With HSE06, we obtain for ordered PtSe0.2S0.8 in P4_2/m a theoretical least direct gap of 1.65 eV.
With HSE06, we obtain for SnGe2O6 in P4_2/mnm a theoretical least direct gap of 3.30 eV, a density of 6.54 g/cm³ and an energy above competing phases of 36 meV/atom.
With HSE06, we obtain for Li2Ca3NiO6 in C2/m a theoretical least direct gap of 2.67 eV.
Calculations on Rb7Na3Er4(IO3)F21 in R3m with HSE06 (remark: 4f levels left out) yield a theoretical least direct gap of 6.57 eV.
Calculations on Li2CaSnGeTe4 in Cm with r²SCANh yield a theoretical least direct gap of 1.41 eV and a density of 4.91 g/cm³.
With HSE06, we obtain for VCr3Si in R3m a theoretical least direct gap of 1.04 eV.
With HSE06, we obtain for FeSeS in Pbca a theoretical least direct gap of 2.26 eV.
With HSE06, we obtain for Zn2CoGa3O8 in R-3m a theoretical least direct gap of 4.45 eV and a theoretical band gap with spin-orbit coupling of 4.15 eV.
With HSE06, we obtain for Si15As11 in P2/m a theoretical least direct gap of 1.62 eV.
With r²SCAN+U, we obtain for Y4Cu2O7 in C2/m a theoretical least direct gap of 2.42 eV.
With HSE06, we obtain for Si(BO3)F in R3 a theoretical least direct gap of 8.27 eV.
With HSE06, we obtain for delafossite copper scandium oxide in R-3m a theoretical least direct gap of 3.65 eV. In experiments on it, the optical gap is 3.88 eV (3-layer polytype, powder, UV-vis absorption spectra).